| Formula | Space group | Case | Method | Remark | Result | lab value |
|---|---|---|---|---|---|---|
| Be2CuAlTe4 | I-42m | at 4.5 GPa | r2SCAN+SOC | - | average volume per atom 23.4 Å3/atom | - |
| orthorhombic calcium zirconate | - | - | PBEsol | - | ΔH_f -3.38 eV per atom | formation enthalpy = -1767 kJ/mol (298 K, Kubaschewski's thermochemical tables) |
| Zr₃IrCuNiAl₃ | P6̄ | - | HSE06 | - | ΔH_f -0.78 eV per atom | - |
| bismuth dioxide | C2/c | - | HSE06 | doubtful: this method may have relaxed the cell to another structure than the given one; without LO-TO splitting | maximum zone-center phonon frequency (no LO-TO splitting) 699 1/cm | - |
| ordered ZnS₀.₂₅Se₀.₂₅Te₀.₅ | P3m1 | - | PBEsol | - | ΔH_f -0.52 eV per atom | - |
| Li2InAlSe3S | Cm | - | PET-MAD-S 1.6 (machine-learned potential) | - | G_H 19.66 GPa; VRH Young's modulus 50.73 GPa; maximum phonon frequency at Γ (simulation cell) 421.2 1/cm; mixing enthalpy with respect to I4̄2m Li₂InAlSe₄ and I4̄2m Li₂InAlS₄ 1.899 meV atom⁻¹; Hill-averaged Poisson ratio 0.290; polycrystalline longitudinal elastic wave velocity v_l 4.218 km/s | - |
| HfSiC₂ | Pmc2₁ | biaxially strained by -3.6% in the (001) plane | PBEsol | - | lowest optical phonon frequency at Γ (imaginary shown as negative) 64.52 1/cm | - |
| NbW₂RuN₄ | P3m1 | - | PBEsol | - | C33 620.3 GPa; C44 94.31 GPa; Hill-averaged Poisson ratio 0.318; polycrystalline longitudinal elastic wave velocity v_l 6.268 km/s; transverse wave speed c_T in a polycrystalline solid 3.235 km/s; Debye temperature from elastic constants 498.3 K | - |
| MgLu3Y2 | P4/mmm | on the lattice of MgLa3Y2 | r²SCAN | doubtful: it relaxed to a cell whose proportions differ from the given one's by over 8% | near-Fermi-level density of states (DOS, window half-width ≈ 0.2 eV) 1.554 states/eV per atom | - |
| Zr₂SnN | R3m | cell parameters taken from Ti₂SnN | HSE12s | - | calculated VBM–CBM gap 0.00 eV | - |
| SnZn₃Se₄ | R3m | - | CAM-B3LYP | without LO-TO splitting | maximum zone-center phonon frequency (no LO-TO splitting) 224 1/cm | - |
| Ca2IrB | R3m | - | LDA | doubtful: it includes the strain energy of another functional's geometry | ΔH_f -0.42 eV per atom | - |
| Rb2Zn2OSe2 | C2/m | - | LDA | doubtful: it includes the strain energy of another functional's geometry | ΔH_f -1.19 eV per atom | - |
| YNi₃Cu₂ | P6/mmm | biaxially strained by +1.5% in the (0001) plane | HSE06 | without LO-TO splitting | maximum zone-center phonon frequency (no LO-TO splitting) 301 1/cm | - |
| ordered Sc₀.₂₅In₀.₂₅Al₀.₅N | P2/m | - | r²SCAN | - | d_min(In–first shell) 2.250 angstrom; longest In bond length in the first coordination shell 2.270 angstrom | - |
| ordered Ga₂Sb₀.₅As₀.₅Bi | I4̄ | - | MACE-MPA-0 (machine-learned potential) | without LO-TO splitting | maximum zone-center phonon frequency (no LO-TO splitting) 209 1/cm | - |
| KRhSe₂ | R3m | - | HSE12 | without LO-TO splitting | maximum zone-center phonon frequency (no LO-TO splitting) 256 1/cm | - |
| Nb₃MoRu₂ | Cmmm | biaxially strained by +1.5% in the (001) plane | PET-MAD-S 1.6 (machine-learned potential) | - | E_strain 8.699 meV atom⁻¹; average in-plane stress (σ_xx + σ_yy)/2 (tensile > 0) 5.709 GPa | - |
| LiNbRhIn | F-43m | - | PBE0 | - | calculated minimum vertical band gap 2.089 eV | - |
| Cs₂KAg₃C₆ | C2/m | - | PBEsol | doubtful: it relaxed to a cell whose proportions differ from the given one's by over 8% | ε_s 7.5 | - |
| ordered Cd₀.₂₅Hg₀.₂₅Zn₀.₅Se | P3m1 | at 2 GPa | HSE06 | - | calculated VBM–CBM gap 1.14 eV | - |
| MnZnSe2 | R-3m | - | PBEsol | not the ground state | lowest optical phonon frequency at Γ (imaginary shown as negative) 56.41 1/cm | - |
| GeSi₅C₆ | Pmm2 | - | PBEsol | - | ΔH_f -0.16 eV per atom | - |
| ordered GaI₀.₅Br₀.₅ | C2/m | - | LDA | doubtful: the gap is so narrow that the bands may be inverted | average electron effective mass 0.09 m_0 | - |
| K₄SeSO₆ | P3m1 | - | r²SCAN | without LO-TO splitting | maximum zone-center phonon frequency (no LO-TO splitting) 963 1/cm | - |
| MgHfSiO₅ | Cc | - | r²SCAN | doubtful | reciprocal of the direction-averaged inverse hole effective mass 4.269 m_0 | - |
| ordered Cd₀.₈Mg₀.₂Te | I4̄m2 | - | TASK | - | reciprocal of the direction-averaged inverse hole effective mass 0.334 m_0 | - |
| Ta₃Rh | Fm3̄m | - | r²SCAN | without LO-TO splitting | maximum zone-center phonon frequency (no LO-TO splitting) 192 1/cm | - |
| hexagonal PtSn | - | (112̄0)-plane biaxial strain: +1.6%, cell clamped out of plane | r²SCAN | - | near-Fermi-level density of states (DOS, window half-width ≈ 0.2 eV) 0.367 states/eV per atom; average electron speed at the Fermi level 9.846 10⁵ m/s; E_strain 10.45 meV atom⁻¹; average in-plane stress (σ_xx + σ_yy)/2 (tensile > 0) 4.909 GPa | - |
| Ni₃Al₂Sn | P3̄m1 | - | MACE-MPA-0 (machine-learned potential) | - | ΔH_f -0.40 eV per atom | - |
| Zr₄Au | I4/mmm | - | MACE-MPA-0 (machine-learned potential) | - | incompressibility 109 GPa | - |
| Ga₅B₃P₈ | R3m | - | PBEsol | - | average volume per atom 16.8 Å3/atom | - |